{"compound": "monoclinic K2BrCl5", "space_group": "C2/m", "method": "r2SCAN+rVV10", "average volume per atom [A^3/atom]": 28.6}
{"compound": "orthorhombic PbBa2I6", "space_group": "Immm", "method": "r2SCAN+rVV10", "average volume per atom [A^3/atom]": 44.5}
{"compound": "CrB-type NiZr", "method": "r2SCAN", "average volume per atom [A^3/atom]": 16.5, "measured": "volume 16.65 Å³/atom (diffraction)"}
{"compound": "triclinic Hf3Ba3Ge2S11", "space_group": "P-1", "method": "r2SCAN+rVV10", "average volume per atom [A^3/atom]": 24.4}
{"compound": "orthorhombic Na3PO2S2 (trisodium dithiophosphate)", "space_group": "Cmc2_1", "method": "r2SCAN+rVV10", "average volume per atom [A^3/atom]": 17.9, "measured": "Na3PO2S2 (Pbca): volume 18.17 Å³/atom (diffraction)"}
{"compound": "trigonal In10MoS2", "space_group": "P3m1", "method": "r2SCAN+rVV10", "average volume per atom [A^3/atom]": 24.0}
{"compound": "cubic PdTcTi2", "space_group": "Fm-3m", "method": "PBE", "average volume per atom [A^3/atom]": 15.3}
{"compound": "tetragonal GeCl2 (germanium(II) chloride)", "space_group": "P4_12_12", "method": "rev-vdW-DF2", "average volume per atom [A^3/atom]": 28.4}
{"compound": "hexagonal BiCuCa", "space_group": "P6_3mc", "method": "r2SCAN", "average volume per atom [A^3/atom]": 24.8}
{"compound": "tetragonal In2HgPtBa", "space_group": "I4mm", "method": "r2SCAN+rVV10", "average volume per atom [A^3/atom]": 26.1}
{"compound": "orthorhombic AuYBaTe3", "space_group": "Cmcm", "method": "r2SCAN", "average volume per atom [A^3/atom]": 32.4}
{"compound": "rhombohedral LuAlB2O6", "space_group": "R-3", "method": "r2SCAN", "average volume per atom [A^3/atom]": 9.5}